Calculated properties

* Sc5In2Al (space group Fmmm), Zn substituting for Al, 1 in 4: HSE06 substitutional energy 0.65 eV
* Cd4Zn3S6Se (space group R3m), neutral Cd interstitial, 42-atom cell: HSE06 maximum host-atom displacement 2.201 Å
* tetragonal Hf1 Pt2 Sc1 Sr1 (space group #119), (100) face, film thickness 6.8 Å: mBEEF (remark: doubtful: it includes the strain energy of another functional's geometry) surface energy γ 1.30 J/m^2
* hexagonal As1 K1 Rb2 (space group #194): SevenNet-0 (machine-learned potential) (remark: without LO-TO splitting) highest optical phonon frequency at Γ 105 cm-1
* orthorhombic Ba1 Mg1 Si1 (space group #62): PBEsol mean atomic volume 26.7 Å^3/atom [measured: Ba1 Mg1 Si1 (P4/nmm): volume = 27.88 Å³/atom (diffraction)]
* orthorhombic Ga5 In1 Sc6 (space group #71), neutral Sc vacancy (next to 6 Ga, 2 In and 6 Sc), 24-atom simulation cell, with respect to the elemental phases: PET-OMat-S (machine-learned potential) defect formation enthalpy ΔHf 0.96 eV
* Dion–Jacobson phase CsSr2Nb3O10, neutral Sr vacancy, 32-atom simulation cell, with respect to the elemental phases: r2SCAN defect formation enthalpy ΔHf 10.03 eV
* monoclinic Al2 In2 N3 P1 (space group #6), neutral P vacancy (next to 2 Al and 2 In), 32-atom simulation cell, with respect to the elemental phases: OFR2 (remark: doubtful: it includes the strain energy of another functional's geometry) defect formation enthalpy ΔHf 0.93 eV
* tetragonal Mn1 Ru1 Sc1 Si2 (space group #119), (100) face, film thickness 5.8 Å: HSEsol (remark: doubtful: it includes the strain energy of another functional's geometry) surface energy γ 2.23 J/m^2
* Mn4CrO8 (space group C2/m): r2SCAN (remark: not the ground state) lattice parameter along the a axis 10.26 Å, length of lattice vector b 5.733 Å, unit-cell parameter c 6.038 Å
* orthorhombic La1 Rh4 Sb3 Sr2 (space group #21), Ni-on-Rh substitution (site 1 of 3), 1/12 substitution: r2SCAN mean density of states in a window of roughly ±0.4 eV centred on EF 0.571 states/eV per atom
* tetragonal Li3 Mg1 Pd18 W2 (space group #107): MACE-MPA-0 (machine-learned potential) formation energy from the elements -0.26 eV/atom
* Hf2Ir (space group I4/mmm): PBEsol mean density of states in a window of roughly ±0.2 eV centred on EF 0.641 states/eV per atom, avg. Fermi velocity vF 4.057 10⁵ m/s
* PdAu3Cu3Sn5 (space group Cm), neutral Sn vacancy (site 1 of 5), 36-atom cell: r2SCAN maximum host-atom displacement 2.326 Å
* monoclinic Sb2 Ti8 Zn1 (space group #12): r2SCAN shortest interatomic distance d_min 2.745 Å
* hexagonal Au1 C2 Nb4 Si1 (space group #187): r2SCAN mean density of states in a window of roughly ±0.2 eV centred on EF 0.493 states/eV per atom